Calculated properties

Formula & Space group & Case & Functional & Result & observed \\
\hline
HfMoP & P-62m & (10-10) surface & DFT (r2SCAN) & surface formation energy 2.4 J m⁻² & - \\
AlPO$_4$ & P2$_1$, no. 4 & - & AFQMC on cohesion (with the RPA's size correction) & E$_{coh}$ (AFQMC) 5.879 eV/atom; relative correlation contribution to the cohesive energy 32 % & - \\
Ba3SiS5 & Pnma & - & DFT (r2SCAN) & E$_f$ -2.0 eV/atom & - \\
Mg$_2$WO$_5$ & C2/c, no. 15 & - & DFT (r2SCAN) & calculated electronic band gap 3.3 eV & - \\
Ba$_3$Ta$_4$O$_{12}$ & Im$\bar{3}$m, no. 229 & - & DFT (r2SCAN) & total magnetic moment per atom 0.0 μB per atom & - \\
K$_2$BeS$_2$ & Ibam, no. 72 & - & r²SCAN+rVV10 & shear elastic modulus 16 GPa; elastic modulus (E) 41 GPa & - \\
HfPdH & Cmcm, no. 63 & - & DFT (r2SCAN) & V/N 13 Å^3/atom & - \\
SrAl$_2$Se$_4$ & Cccm, no. 66 & - & DFT (r2SCAN) & E$_f$ -1.5 eV/atom & - \\
chalcopyrite MgGeP$_2$ & - & - & derived from G0W0@HSE06 & G0W0 correction to the HSE06 band gap 0.41 eV & - \\
Cd$_3$ZnTe$_4$ & I$\bar{4}$2m, no. 121 & - & HSE06+D3 & V/N 32 Å^3/atom & - \\
CoSn & P2$_1$3, no. 198 & (100) slab & DFT (r2SCAN) & vacuum work function 4.3 eV & - \\
Y$_{12}$Co$_6$Te & Im$\bar{3}$, no. 204 & (211) slab & DFT (r2SCAN) & surface formation energy 1.1 J m⁻² & - \\
ZnCrF$_5$ & C2/c, no. 15 & start: HSE06 & DFT (HSE06) & HSE06 starting-point band gap for G0W0 5.32 eV & - \\
MgSiO$_3$ ilmenite & - & (11$\bar{2}$6) slab & DFT (r2SCAN) & surface formation energy 1.3 J m⁻² & - \\
Sc2Ir & Fd-3m & (331) surface & DFT (r2SCAN) & surface formation energy 1.6 J m⁻² & - \\
MgPd$_2$Sn$_2$ & Pmmn, no. 59 & - & DFT (r2SCAN) & calculated electronic band gap 0.0 eV & - \\
CdSb2O6 & P-31m & - & AFQMC on cohesion (with the RPA's size correction) & E$_{coh}$ (AFQMC) 4.094 eV/atom; relative correlation contribution to the cohesive energy 53 % & - \\
SbSiTe3 & R-3 & - & r²SCAN+D4 & shear elastic modulus 13 GPa; elastic modulus (E) 33 GPa & - \\
aluminate sodalite Ca$_4$Al$_6$O$_{12}$S & - & - & diffusion Monte Carlo on cohesion (with LDA's fixed nodes) & DMC cohesive energy 6.10 eV/atom & - \\
Ca$_2$InOsO$_6$ & P2$_1$/c, no. 14 & - & DFT (r2SCAN) & E$_f$ -2.2 eV/atom & - \\
wurtzite MgSe & - & - & DFT (r2SCAN) & bulk modulus B$_0$ 49 GPa & MgSe (Fm-3m): bulk modulus = 62.8 GPa (powder, energy-dispersive X-ray diffraction under pressure) \\
NiMnF$_6$ & R$\bar{3}$, no. 148 & (0001) slab & r²SCAN+U & surface formation energy 0.6 J m⁻² & - \\
RbLiZn3O4 & Cm & - & DFT (r2SCAN) & V/N 13 Å^3/atom & - \\
Fe15Pd & Pm-3m & - & DFT (r2SCAN) & calculated electronic band gap 0.0 eV & - \\